Simulation summary

Formula, Space group, System, Theory, Remark, Result, lab value
h-BN, P63/mmc, "uniaxial ε_[1-100] = +3%, ε_⊥ = 0", optB88-vdW, -, calculated energy band gap 3.41 eV, "unstrained BN (hexagonal, P63/mmc): band gap 6.0 eV (direct)"
MgFeCr4O8, Imm2, -, r²SCAN, -, magnetic moment per atom 0.29 μB/atom, -
AlGaIn2P4, P-4m2, under biaxial strain of -0.5% in the (001) plane, r²SCAN, -, average volume per atom 22.8 Å3/atom, -
delafossite TaAgN2, -, under biaxial strain of +2% in the (0001) plane, mBJ, -, calculated lowest direct band-gap energy E_dir 1.794 eV, -
cryolite-type NiNa3F6, -, -, r²SCAN, -, "calculated k-mesh bandgap (can be wider than the actual bandgap, values under 0.1 eV given as 0) 1.08 eV", -
wurtzite InP, -, "uniaxial ε_[0001] = +2%, ε_⊥ = 0", r²SCAN, doubtful, static k value 12.6, "unstrained InP (zincblende, F-43m): static permittivity 12.4 (298 K)"
Ga3Fe, P42/mnm, under biaxial strain of -1% in the (001) plane, r²SCAN, -, ε_zz (z normal to the (001) plane) 0.976 %, -
anti-CdI2-type W2C, -, under biaxial strain of -0.8% in the (0001) plane, GGA-PBEsol, -, density of electronic states g(E) within roughly 0.2 eV on either side of the Fermi level 0.478 states/eV per atom; average band velocity magnitude at E_F 6.949 10⁵ m/s; total energy per atom referenced to zero strain 2.149 meV per atom; average in-plane stress (tensile positive) -3.573 GPa, -
W4S3Se4Te, Cm, "uniaxial ε_[010] = +1.6%, ε_⊥ = 0", DFT-LDA, -, calculated lowest direct band-gap energy E_dir 1.128 eV, -
WP, P-6m2, -, WC, -, calculated energy band gap 0.00 eV, "WP (Pnma): band gap 0 eV (a metal, no gap)"
FeSnF4, Cmmm, -, GGA-PBE, -, max. atomic spin moment m_s 3.374 Bohr magnetons, -
VHfSi4, Amm2, -, GGA-PBE, -, longest V–X distance (X = first-shell neighbor) 2.728 Å, -
Fe2OS, P-6m2, at 10 GPa, GGA-PBEsol, -, "a-axis length 2.910 Å; c-axis length 5.287 Å; crystal density 6.841 g/cm³; mean nearest-neighbor separation 2.128 Å; ⟨d_NN⟩ (Fe site, 6-fold coordination) 2.138 Å", -
double perovskite NbScBa2O6, -, under biaxial strain of -1.6% in the (001) plane, GGA-PBEsol, without LO-TO splitting, maximum zone-center phonon frequency (no LO-TO splitting) 824 1/cm, -
Sn2S3Se, P3m1, -, DFT-LDA, doubtful: it includes the strain energy of another functional's geometry, E_form -0.45 eV per atom, -
Al6P4SbAs, Pm, -, GFN1-xTB (tight binding), -, lowest Γ-point phonon frequency excluding acoustic modes (imaginary reported as negative) 25.22 1/cm, -
AlGaIn2N4, P3m1, "(11-20) in-plane biaxial strain of +1.5%, no out-of-plane cell relaxation", HSE06@PBE, -, calculated energy band gap 1.33 eV, -
B4 MgS, -, -, GGA-PBE, -, lowest Γ-point phonon frequency excluding acoustic modes (imaginary reported as negative) 89.02 1/cm; average ε_∞ 4.015, "MgS (rock-salt, Fm-3m): electronic permittivity 5.11"
hexagonal close-packed Y, -, external pressure of 1.5 GPa, revPBE, -, density of electronic states g(E) within roughly 0.2 eV on either side of the Fermi level 1.912 states/eV per atom, -
C, -, sheet, SCC-DFTB+LJ (tight binding), without LO-TO splitting, maximum zone-center phonon frequency (no LO-TO splitting) 1776 1/cm, -
SiO2, Ama2, "(100) in-plane biaxial strain of +2%, no out-of-plane cell relaxation", GGA-PBEsol, without LO-TO splitting, maximum zone-center phonon frequency (no LO-TO splitting) 1195 1/cm, unstrained SiO2 (P42/mnm): highest zone-centre phonon 966.2 cm⁻¹ (Raman)
TiSc2BaO6, R32, -, HSEsol, -, calculated lowest direct band-gap energy E_dir 3.544 eV, -
PtSnZr2Se8, -, "free-standing 2D crystal, constrained to the Zr2SnPtS8 lattice", HSE, -, CBM depth below vacuum 4.91 eV, -
Al3O4, Imma, external pressure of 6 GPa, RPBE, -, density of electronic states g(E) within roughly 0.4 eV on either side of the Fermi level 0.183 states/eV per atom, -
AlInZnO4, Imma, sheared by +2.25% between the [100] and [001] axes, GGA-PBE, -, calculated energy band gap 1.99 eV, -
chalcopyrite ZnGeAs2, I-42d, -, GGA-PBEsol, -, bulk modulus B_0 68 GPa, -
AgSrOF, P4/nmm, external pressure of 4 GPa, GGA-PBE, without LO-TO splitting, maximum zone-center phonon frequency (no LO-TO splitting) 380 1/cm, -
Si6Ge5Sn, P3m1, +2% strain applied along the [0001] axis, GGA-PBEsol, -, average volume per atom 22.5 Å3/atom, -
Ti3Hf2N5, C2/m, -, SevenNet-0 (machine-learned potential), -, average volume per atom 10.5 Å3/atom, -
SnGeC3, Cm, -, GGA-PBEsol, -, density of electronic states g(E) within roughly 0.2 eV on either side of the Fermi level 0.060 states/eV per atom, -
OsMg2H6, Fm-3m, under biaxial strain of +1.5% in the (111) plane, GGA-PBEsol, -, average volume per atom 8.2 Å3/atom, -
HfS2, -, "free-standing 2D crystal, strained +0.75% along both in-plane axes", SevenNet-0 (machine-learned potential), without LO-TO splitting, maximum zone-center phonon frequency (no LO-TO splitting) 317 1/cm, -